DFT results

Cu5AuSn2 (#38) / r2SCAN+SOC / average DOS within approximately ±0.4 eV of the Fermi level: 0.261 states/eV per atom
Ni3PdPt2Si3 (#38) / SevenNet-l3i5 (machine-learned potential) / volume per atom: 13.4 Å3/atom
SrLaPd4As4 (#12) / PBEsol / lowest zone-center optical phonon frequency (negative if imaginary): 35.36 cm⁻¹
CrGaO3 (#161), germanium at the gallium position (Ge_Ga), dopant: Ge, 25% / optB86b-vdW+U / net spin magnetic moment per cell: 12.95 Bohr magnetons / largest on-site spin moment: 3.262 Bohr magnetons
GeSiO4 (#113), (100) slab, 8.7 Å thick film / PBE / ionization potential: 8.36 eV
KNaI2 (#166), (11-20) slab, 9.4 Å thick film / LDA / surface energy: 0.30 J m⁻²
HfZr7N8 (#12), lead at the zirconium position (Pb_Zr) (site 2 of 4), 1 in every 14 substituted / r2SCAN / lattice constant a: 11.30 Å / unit-cell parameter b: 6.542 Å / lattice constant c: 5.658 Å / average nearest-neighbor distance at the 6-coordinate dopant site: 2.481 Å / lattice volume change on a per-atom basis: 2.635 %
cubic SrTiO3, vanadium at the titanium position, dopant: V, 25% / revPBE / net spin magnetic moment per cell: 1 Bohr magnetons / largest on-site spin moment: 0.613 Bohr magnetons
WNbO4 (P-421m) / r2SCAN (remark: doubtful: it includes the strain energy of another functional's geometry) / ΔHf: -2.43 eV per atom
Al5InAs5P (#8) / MS2 (remark: doubtful: it includes the strain energy of another functional's geometry) / mixing energy relative to In6As5P and Al6As5P in the Cm structure: 6.154 meV per atom
zinc blende GaSb, (110) slab, 17.3 Å thick film / HSE06 / electron affinity: 3.75 eV [observed: electron affinity = 4.06 eV (single crystal, (110) face, photoelectric threshold minus gap)]
GeSi3O8 (#71), neutral silicon vacancy defect (Vac_Si) (site 1 of 2), supercell of 48 atoms / PBEsol (remark: doubtful: the moment doesn't fit the electron count, so bands are partly filled on this k-mesh) / calculated largest spacing between adjacent energy levels near the Fermi level: 3.691 eV / calculated energy of the lowest unoccupied state relative to the highest occupied state: 0.000 eV
SnGeSTe (#160), (11-20) slab, 8.2 Å thick film / PBEsol / ionization potential: 4.72 eV
Nb2W5 (#12), (001) slab, 15.7 Å thick film / PBEsol / mean nearest-neighbour (NN) spacing: 2.683 Å / distance between the top and bottom atomic planes of the slab: 14.50 Å / minimum interatomic distance: 2.516 Å
CsRbSiBrI5 (Imm2), (010) surface, 15.9 Å film / PBEsol / surface energy: 0.09 J m⁻²
TiMoAl4 (#10), (100) slab, 12.2 Å thick film / EAM (force field) / surface energy: 1.51 J m⁻²
MgCdTe2 (#160), (11-20) slab, 7.0 Å thick film / PBE / calculated lowest direct band-gap energy E_dir: 1.838 eV
Na4PdPtAs4 (#12), (100) slab, 20.4 Å thick film / PW91 / work function: 2.15 eV
MgSeO (R3), N substituting for O (site 2 of 2), 1 in 8 / PBE / net spin magnetic moment per cell: 0.928 Bohr magnetons / largest on-site spin moment: 0.191 Bohr magnetons
InGaSe2 (#160) / PET-MAD-S 1.6+D3(BJ) (machine-learned potential) (remark: without LO-TO splitting) / highest-frequency Γ mode without LO–TO splitting: 267 cm⁻¹
Si (#206) / PBE / volume per atom: 18.5 Å3/atom [observed: volume = 18.26 Å³/atom (diffraction)]
NbVO5 (#31), (100) slab, 9.3 Å thick film / PBE / surface energy: 0.54 J m⁻²
Y2Sc2AlGaN6 (#5) / PBEsol (remark: doubtful: the cell and its end members may not have kept one structure) / mixing energy relative to YScAlN3 and YScGaN3 in the Imm2 structure: -3.136 meV per atom
In2Ga3As5 (I-4m2), (100) surface, 6.2 Å film / PBE / ionization potential: 4.72 eV